DFT results

Pt1 Sn4 [P4/nbm]
functional: DFT-PBE
remark: doubtful
density of states within about 0.2 eV of the Fermi energy: 0.429 states/eV per atom

Ir [Fd-3m]
functional: CHGNet 0.3.0 (machine-learned potential)
remark: without LO-TO splitting
ω_max(Γ): 288 cm⁻¹

Mn2 S1 Se1 [C2/m], uniaxial [001] strain of +1.6%
functional: mBJ
magnetic moment: 0.00 μB per atom

B1 Be2 F2 O3 Rb1 [R32]
functional: DFT-PBEsol
conduction-band effective mass: 0.54 mₑ

As1 Nb2 O10 Ta1 [Pm], under 8 GPa
functional: DFT-r2SCAN
length of lattice vector a: 3.830 angstrom
unit-cell edge length b: 3.711 angstrom
lattice constant c: 12.55 angstrom
crystal density: 5.602 g/cm3
⟨dNN⟩: 1.824 angstrom
distance from tantalum to the closest atom in its first coordination shell: 1.871 angstrom

cubic AlP, -1.2% biaxial strain parallel to (110)
functional: PBEsol0
calculated smallest direct gap: 4.633 eV
experimental value: unstrained AlP (F-43m): smallest direct gap 3.55 eV (300 K)

FePtMn2 [F-43m]
functional: DFT-PBEsol
magnetic moment: 1.88 μB per atom

Al5C3N [P63/mmc], +2% uniaxial strain along [0001], other dimensions held
functional: DFT-PBEsol
remark: without LO-TO splitting
ω_max(Γ): 794 cm⁻¹
experimental value: unstrained Al5C3N (P63mc): highest zone-centre phonon 855 cm⁻¹ (powder, Raman backscattering)

O5 Sn1 W1 [Pmc2₁], uniaxial [001] strain of +1%
functional: DFT-r2SCAN
low-frequency dielectric constant: 8.0

O3 Sc1 Y1 [Cm]
functional: DFT-r2SCAN
remark: without LO-TO splitting
ω_max(Γ): 667 cm⁻¹

Ba2 Hf1 O4 [I4/mmm]
functional: WC
calculated smallest direct gap: 3.586 eV

Li2 Nb1 O6 Ta1 [R-3], +1.5% biaxial strain parallel to (0001)
functional: SevenNet-l3i5 (machine-learned potential)
cell volume per atom: 11.2 Å3/atom

Ga3 In2 N6 Sc1 [P31m]
functional: DFT (LDA)
conduction-band effective mass: 0.19 mₑ

L12 Fe₃Pt [Pm-3m], (001)-plane biaxial strain: +2.4%, cell clamped out of plane
functional: DFT-PBEsol
⟨dNN⟩: 2.639 angstrom
distance from iron to the closest atom in its first coordination shell: 2.639 angstrom
longest Fe bond length in the first coordination shell: 2.670 angstrom

GaAl2As3 [I-4m2], on the lattice of GaAl2P3
functional: PET-MAD-S 1.6 (machine-learned potential)
bulk modulus B0: 110 GPa

GaAlNAs [P3m1], -2% biaxial strain in the (0001) plane
functional: DFT-PBE
length of lattice vector a: 3.537 angstrom
lattice constant c: 18.21 angstrom
crystal density: 4.688 g/cm3
⟨dNN⟩: 2.093 angstrom
distance from arsenic to the closest atom in its first coordination shell: 2.341 angstrom
longest As bond length in the first coordination shell: 2.514 angstrom

Mg3Zn2S5 [I4/mmm]
functional: SevenNet-l3i5 (machine-learned potential)
remark: without LO-TO splitting
ω_max(Γ): 284 cm⁻¹

Au1 Cs1 Te1 [Pmma], -2.4% biaxial strain parallel to (001)
functional: DFT-PBEsol
remark: without LO-TO splitting
ω_max(Γ): 202 cm⁻¹

Ga1 In2 O6 Sc1 [R3]
functional: GW (G₀W₀@PBE)
calculated band gap: 3.44 eV

GeSi2N4 [Pm], -1.5% biaxial strain in the (010) plane
functional: DFT-PBE
remark: doubtful
total energy per atom referenced to zero strain: 7.920 meV/atom

As2 In3 Li1 Se2 [P-4m2]
functional: PET-OMAD-S (machine-learned potential)
G_VRH: 18.28 GPa
E_VRH: 47.64 GPa
elastic stiffness c11: 78.06 GPa
elastic stiffness c12: 19.58 GPa
elastic stiffness c13: 30.86 GPa
elastic stiffness c33: 48.58 GPa

NdFeAgSi3 [P-6m2]
functional: DFT-r2SCAN
spin polarization near the Fermi level: 7.56 %
maximum atom-resolved spin moment: 2.992 μ_B

Au4 C1 Sr1 Te1 [R3m]
functional: DFT-PBE
E_f: 0.26 eV atom⁻¹

CoPtCu [P3m1]
functional: DFT-PBE
cell volume per atom: 13.2 Å3/atom